CrHfMo (Imma) (spin-paired calculation) was studied in r²SCAN, where its density equals 11.09 g cm⁻³, its crystal binding energy relative to isolated atoms equals 5.17 eV per atom and its N(E<sub>F</sub>) equals 0.52 per eV per atom. MnSbSc (P4/nmm) was studied in r²SCAN, where its magnetic moment per atom equals 1.1 μB/atom. LiRhO2 (Fd-3m) was studied in HSE06, where its calculated energy gap equals 3.4 eV. Within r²SCAN linear response, Monte Carlo, Fe<sub>10</sub>O<sub>17</sub>Rb<sub>4</sub> (P1) (transition: Curie) is found to have a Curie point from linear-response theory of 923 K. Fe<sub>8</sub>P (R-3) was studied in PBE, where its formation energy from the elements equals -0.1 eV per atom. Li<sub>3</sub>O<sub>4</sub>Sb (P2/c) was studied in r²SCAN, where its G-modulus equals 64 GPa and its Young's modulus equals 158 GPa. Mg<sub>3</sub>O<sub>11</sub>S<sub>2</sub>Te (P1) was studied in r²SCAN, where its magnetic moment per atom equals 0.0 μB/atom. Within HSE06, LiRhF4 (P21/c) is found to have a calculated E<sub>g</sub> (direct) of 3.19 eV. Cu3TaS4 (P-43m) was studied in r²SCAN, where its density equals 5.56 g cm⁻³, its formation energy with respect to competing phases equals 67 meV atom⁻¹ and its crystal binding energy relative to isolated atoms equals 4.59 eV per atom. thortveitite-type Mn<sub>2</sub>O<sub>7</sub>P<sub>2</sub> was studied in r²SCAN+U+rVV10, where its formation energy from the elements equals -2.4 eV per atom. Within r²SCAN, O<sub>7</sub>Th<sub>2</sub>Y<sub>2</sub> (R-3m) is found to have a formation energy from the elements of -4.0 eV per atom. Within DD-r²SCANH with spin-orbit coupling, N<sub>3</sub>Sr<sub>2</sub>V (C2/c) is found to have a minimum direct energy gap less the fundamental gap with the dielectric-dependent hybrid DD-r²SCANH of 0.00 eV. Within HSE06, CsF<sub>4</sub>K<sub>3</sub> (I-43m) is found to have a volume per atom of 22 Å^3/atom. BW<sub>2</sub> (Pnma) was studied in PBE, where its volume per atom equals 13 Å^3/atom. When BW2 (I4/mcm) is measured, the volume is 12.26 Å³/atom (diffraction). Rb2SeCl6 (Fm-3m) was studied in r²SCAN+rVV10, where its volume per atom equals 27 Å^3/atom. Experiment gives Rb2SeCl6 (Fm-3m) a volume of 27.59 Å³/atom (diffraction). B<sub>2</sub>O<sub>3</sub> (Fdd2) was studied in r²SCAN, where its formation energy from the elements equals -2.5 eV per atom. As measured, B2O3 (phase not stated) has a formation enthalpy of -302 kcal/mol (298 K, crystalline).